Simulation summary

O16 Sr1 Zn1 Zr7 (space group P1) by r²SCAN0 → cell volume per atom 12.5 Å3/atom
monoclinic AlNbO4 (space group C2/m) by hybrid DFT (HSE06) → calculated Eg 5.11 eV
Mg2 Ti1 Zr2 (space group I4/mmm) by DFT (r2SCAN) → density 4.26 g/cc, energy above the lowest-energy combination of other phases 6 meV/atom, atomisation energy per atom 3.91 eV/atom, density of states at the Fermi level 0.59 per eV per atom
HfPd4In3 (space group I4/mmm), (101) surface by DFT (r2SCAN) → E_surf 1.24 J/m2
In7 Ir2 Zr1 (space group I4/mmm) by DFT (r2SCAN) → density 9.77 g/cc, energy above the lowest-energy combination of other phases 29 meV/atom, atomisation energy per atom 3.99 eV/atom, density of states at the Fermi level 0.30 per eV per atom
C3 Sc4 (space group I-43d), point defect Pd(i) by DFT (r2SCAN) (remark: with the framework broken) → binding energy (BE) of one additional Pd atom -3.30 eV
Pr3 S2 Se1 (space group P-3m1) by r²SCAN+rVV10 → elongation of the Wulff shape 1, equilibrium morphology flatness 1.01, proportion of the equilibrium particle surface occupied by the dominant facet type 100 %, Wulff-averaged surface energy 0.73 J/m2, formation energy of a 5 nm nanoparticle -2.095 eV/atom, sphericity Ψ of the equilibrium particle shape 0.81
Cr3 N2(01-12) slab (space group R-3c) by DFT (r2SCAN) → E_surf 1.67 J/m2
Ga1 Pt1 Sr1 (space group Pnma), point defect H(i) by DFT (r2SCAN) (remark: in a cell of 24 atoms) → binding energy (BE) of one additional H atom 0.23 eV, volume change on inserting one H atom 9.7 Å³
B1 Sb1 Si2 (space group I-42d) by hybrid DFT (HSE06) → calculated Eg 0.23 eV
rock-salt LiCl (space group Fm-3m) by DFT (r2SCAN) → rigidity modulus 24 GPa, tensile modulus 58 GPa [observed: shear modulus 20.04 GPa (rock salt, 300 K, Hill average of measured single-crystal constants, ultrasonic pulse), Young's modulus 47.97 GPa (NaCl structure, polycrystal, 298 K, Voigt-Reuss-Hill average of single-crystal constants, from single-crystal elastic constants)]
double perovskite lanthanum zinc titanate by HSEsol → calculated direct band gap 4.71 eV, calculated E_gap with SO coupling 4.71 eV, density 6.74 g/cc, energy above the lowest-energy combination of other phases -4 meV/atom [observed: band gap 3.9 eV (powder, diffuse reflectance)]
LiNbO3-type zinc metastannate(10-17) slab by r²SCAN+rVV10 → E_surf 1.87 J/m2
Au2 Sc1(110) slab (space group I4/mmm) by DFT (r2SCAN) → electron work function 4.25 eV
Cu1 In2 Se4(100) slab (space group I-4) by r²SCAN+rVV10 → ionization potential 4.91 eV
Ni1 Sb2 Sm1(001) slab (space group P4/nmm) by the study of adsorption in HSE06+D4 (starting from r²SCAN's structures) → Cl adsorption energy (HSE06+D4) -2.52 eV
Ba7 O24 Sr1 Ti8 (space group I4mm), point defect Na(i) by a hydrogen-like model (on r²SCAN's band mass) (remark: a hydrogen-like estimate) → EC − ED 0.00 eV, deepest defect energy level (above the VBM or below the CBM, whichever is closer) 0.00 eV
VPd3 (space group Pm-3m) by DFT (r2SCAN) → minimum anti-site pair energy 0.28 eV
Ba2InO3F (space group P4/nmm) by r²SCAN+rVV10 → formation enthalpy -2.88 eV/atom
Ni1 Rh3 (space group P6_3/mmc) by OFR2 → density 11.74 g/cc, density of states at the Fermi level 1.12 per eV per atom
BiB3O6 (space group Pca21) by DFT (r2SCAN) → rigidity modulus 115 GPa, tensile modulus 274 GPa
NiSn(BO3)2 (space group R-3), (10-14) surface by DFT (r2SCAN) → ionization potential 6.82 eV
beta-HgS (space group F-43m) by r²SCAN+rVV10 → bulk modulus K 62 GPa [observed: HgS (cinnabar, P3121): bulk modulus 19.4 GPa (diamond-anvil powder XRD)]
Ag2 Ba3 S4 (space group C2/m) by r²SCAN+rVV10 → bulk modulus K 51 GPa